Calculated properties

MS2 gives tetragonal thallium indium selenide an E_f of -0.50 eV/atom. optB88-vdW gives K2Mn(SO4)2·2H2O (P-1) (remark: in its own antiferromagnetic order) a net spin moment of 0.00 μ_B/atom. vdW-DF3-opt2 predicts that orthorhombic ZnSiN2 (Pna21) has an E_f of -0.93 eV/atom. vdW-DF-cx predicts that palladium(II) iodate (Pd(IO3)2) (Pbca) has an E_f of -0.34 eV/atom. PET-OMATPES (a learned potential that was trained on r2SCAN), at its own relaxed structure and not DFT's predicts that D024 HfPd3 has an E_f of -0.89 eV/atom. Measurements on HfPd3 (P63/mmc) find a formation enthalpy of -0.917 eV per atom. PBE gives Sn2Ta2O7 (Fd-3m) a lattice parameter a of 10.722 Å. In experiments on it, a = 10.57 Å (sukulaite). HSEsol gives L12-ordered Fe3Pt a spin magnetic moment μS on the iron atom of 3.31 Bohr magnetons and a spin magnetic moment μS on the platinum atom of 0.30 Bohr magnetons. Measurements on it find an ordered moment of 2.7 μB (Cu3Au type, for Fe, 4.2 K, atomically ordered) and an ordered moment of 0.5 μB (ordered fcc, for Pt). PBE+D3 predicts that CsCl-type TlBr (Pm-3m) (remark: D3 may have made this false) has a high-frequency dielectric constant of 5.56. Measurements on it find an electronic permittivity of 5.41 (CsCl type). BEEF-vdW predicts that C14 Mn2Ti has a net spin moment of 0.33 μ_B/atom. r2SCAN0 predicts that trirhenium nonachloride (ReCl3) (R-3m) has a calculated band-gap energy of 2.49 eV. PBE gives diamond (carbon) a highest zone-center phonon frequency with LO-TO splitting of 1290 cm^-1. Experimentally, it has a zone-centre LO phonon of 1332 cm⁻¹ (diamond). BEEF-vdW gives cobalt monoboride (CoB) (Pnma) a net spin moment of 0.00 μ_B/atom. PBE predicts that CuSO4·5H2O (P-1) has a lattice parameter a of 5.989 Å, a b-axis length of 6.063 Å, a c of 11.347 Å, a unit-cell parameter α of 78.89 deg, a β of 81.96 deg and an angle between the a and b axes of 74.40 deg. When CuSO4·5H2O (P-1) is measured, a = 5.968, b = 6.096, c = 10.637 Å (single crystal, 100 K, single-crystal X-ray diffraction, on the paper's own axes). BEEF-vdW, with its ensemble's spread predicts that A15 trivanadium silicide (Pm-3n) has an E_f of -0.46 eV/atom. Experiment gives it a formation enthalpy of -36 kcal/mol, or -0.39 eV/atom (298 K). PBE+D3 gives ZrTe3O8 (Ia-3) an E_f of -1.66 eV/atom. r2SCAN predicts that NaBrO3 (P213) has a longitudinal elastic wave velocity of 4.13 km s⁻¹, a transverse acoustic velocity of 2.36 km s⁻¹ and a Debye temperature θD of 317 K. In experiments on it, the longitudinal speed of sound is 4 km/s (298 K), the transverse speed of sound is 2.235 km/s (cubic, single crystal, 298 K, Hill average of single-crystal constants, adiabatic, ultrasonic pulse) and the Debye temperature is 247 K.